Rb2GeTeO6 (R3), gap: HSE06, wavelength: 589, thickness: 500 | PBE with spin-orbit coupling, by independent particles and with the shift to HSE06's gap, where absorption reaches 1 per μm (remark: by direct transitions alone, 0.56 eV above the indirect gap) | photon energy at which the absorption coefficient reaches 1 μm⁻¹ with spin-orbit coupling: 5.14 eV
LuMn2Si2 (I4/mmm) | DFT (r2SCAN) | maximum local moment m$_{max}$: 2.34 μB | magnetization: 0.00 T | magnitude of the spin polarization at the Fermi level: 0.0 % | E(lowest non-FM order) − E(FM): -32 meV per magnetic atom
Pt$_2$GeSb (Pmmn) | DFT (r2SCAN) | volumetric mass density: 12.76 g cm⁻³ | E$_{compound}$ − E$_{competing}$ phases: 58 meV per atom | cohesive energy: 4.86 eV per atom | density of states at the Fermi energy: 0.46 per eV per atom
potassium lutetium sulfide (KLuS$_2$) (R$\bar{3}$m), phosphorus replacing sulfur (P$_{\mathrm{S}}$) | r²SCAN+rVV10 | emission linewidth at RT: 0.39 eV | total Huang-Rhys (HR) factor of the defect centre: 21.0
Nb$_3$NiSi$_3$ (C2/m) | DFT (r2SCAN) | formation energy from the elements: -0.7 eV per atom
KAlMo2O8 (P-3m1) | PBE0 | mean atomic volume: 16 Å3/atom
Sb impurity in GaN | VASP (PBE+U) | E$_t$ − E$_v$: 0.8243 eV | luminescence photon energy: 2.20 eV | radiative electron-capture coefficient C$_n$: 2.43 10⁻¹³ cm³/s
GaSb with 10^16.5 silicon dopant atoms per cubic centimetre, synthesized at 700 °C with the anion share set to 0.5 | VASP (PBEsol with hybrid band edges) (remark: in holes, at the solubility limit) | log10 of the maximum achievable doping in cm⁻³: 19.70
BaCd2Sb2 (P-3m1), (0001) surface | r²SCAN+rVV10 | surface energy per unit area: 0.5 J m⁻²
Y$_2$ZnO$_3$S (P6$_3$mc) | hybrid DFT (HSE06) | calculated minimum direct band gap: 4.68 eV
orthorhombic lithium titanyl phosphate | DFT (r2SCAN) | formation energy from the elements: -2.8 eV per atom
Ge$_2$SiO$_6$ (C2) | DFT (r2SCAN) | volumetric mass density: 3.76 g cm⁻³ | cohesive energy: 5.45 eV per atom
Bi$_5$NbO$_8$(AsO$_4$)$_2$ (P2) | r²SCAN+rVV10 | mean atomic volume: 13 Å3/atom
Mg$_2$PtO$_4$ (Cmmm) | DFT (r2SCAN) | volumetric mass density: 6.60 g cm⁻³ | E$_{compound}$ − E$_{competing}$ phases: 17 meV per atom | cohesive energy: 4.92 eV per atom
lanthanum oxyselenide (La$_2$O$_2$Se) (I4/mmm) | hybrid DFT (HSE06) | calculated band-gap energy: 3.5 eV
Mg$_2$ScSbO$_6$ (R3) | DFT (LDA) | formation energy from the elements: -2.8 eV per atom
KBi$_2$CuS$_4$ (Cmc2$_1$) | DFT (PBEsol) | net magnetic moment μ: 0.0 μ_B/atom
γ-bismuth triborate | DFT (r2SCAN) | mean atomic volume: 9 Å3/atom [measured: BiB3O6 (C2): volume 11.13 Å³/atom (diffraction)]
Hf$_3$Be$_4$H (Imm2) | DFT (r2SCAN) | mean atomic volume: 13 Å3/atom
In$_2$PAs-on-AlGaSb$_2$ stack (AlGaSb$_2$ strain −1%, cation-first sequence) | DFT (PBEsol) | absolute barrier strain: 1.52 %
Si: the Si(001) surface with 1 Al and 2 O added, structure a90ff1 | Our DFT code (PBEsol) | energy relative to the initial configuration: 0.36 eV
CuBe2O2F (Cmc21) | DFT (r2SCAN) | self-trapped hole (STH) level above E$_v$: 1.38 eV | self-trapping energy E$_{ST}$ of a hole: 0.57 eV
SrYS$_2$ (R$\bar{3}$m) | DFT (r2SCAN) | net magnetic moment μ: 0.0 μ_B/atom
Ca2SiS4 (Pnma) | DFT (r2SCAN) | calculated band-gap energy: 3.5 eV